DFT results

cubic Laves phase TmPt₂
functional: MACE-MPA-0 (a learned potential that was trained on PBE), at its own relaxed structure and not DFT's
mean atomic volume: 18.6 Å3/atom
experimental value: volume 17.97 Å³/atom (diffraction)

PbVO3Cl (Pnma)
functional: revPBE+D3
mean atomic volume: 16.1 Å3/atom

ScPd (Pm3̄m)
functional: PBE
mean atomic volume: 18.2 Å3/atom
experimental value: volume 17.69 Å³/atom (diffraction)

monoclinic nickel diphosphide
functional: HSE06+D3
remark: D3 may have made this false
mean atomic volume: 13.9 Å3/atom
experimental value: volume 14.59 Å³/atom (diffraction)

titanite-type CaSi₂O₅ (C2/c)
functional: r2SCAN+rVV10
mean atomic volume: 10.0 Å3/atom
experimental value: volume 10.00 Å³/atom (diffraction)

delafossite silver indium oxide (R3̄m)
functional: vdW-DF-cx
mean atomic volume: 14.7 Å3/atom
experimental value: volume 14.63 Å³/atom (diffraction)

cubic europium(II) titanate
functional: PBE
mean atomic volume: 12.1 Å3/atom
experimental value: volume 11.91 Å³/atom (diffraction)

β-gallium monosulfide (P6₃/mmc)
functional: optB86b-vdW
mean atomic volume: 21.9 Å3/atom
experimental value: volume 21.57 Å³/atom (diffraction)

TmAu₃ (Pmmn)
functional: HSEsol
mean atomic volume: 18.6 Å3/atom
experimental value: volume 18.83 Å³/atom (diffraction)

Cs2MgSn3Se8 (P212121)
functional: vdW-DF2
mean atomic volume: 37.3 Å3/atom
experimental value: volume 33.29 Å³/atom (293 K, diffraction)

Re₃B (Cmcm)
functional: revTPSS
mean atomic volume: 12.2 Å3/atom
experimental value: volume 12.21 Å³/atom (diffraction)

MgS (F-43m)
functional: revPBE
mean atomic volume: 23.7 Å3/atom
experimental value: MgS (Fm-3m): volume 17.61 Å³/atom (diffraction)